formula	space group	case	expt.	theory	remark	result
K₃TaSb₂O₉	P3̄m1, trigonal	neutral oxygen-site vacancy (next to 1 Sb and 1 Ta), supercell of 30 atoms	-	HSE06@PBE	-	calculated widest gap near the Fermi level 1.825 eV; calculated gap between filled and empty levels 1.825 eV
Li₄Mg₂Ag₈ZnCd	P2/m, monoclinic	-	-	DFT-r2SCAN	-	calculated band gap 0.0 eV
chalcopyrite magnesium silicon nitride	I4̄2d, tetragonal	-	MgSiN2 (Pna21): smallest direct gap = 6.35 eV (film, optical transmittance)	PBE+D3(BJ)	-	calculated smallest direct gap 3.755 eV
MoWS₄	-	isolated sheet	-	DFT-PBE	doubtful: it includes the strain energy of another functional's geometry	energy of mixing from MoS2 and WS2 as such sheets -3.008 meV/atom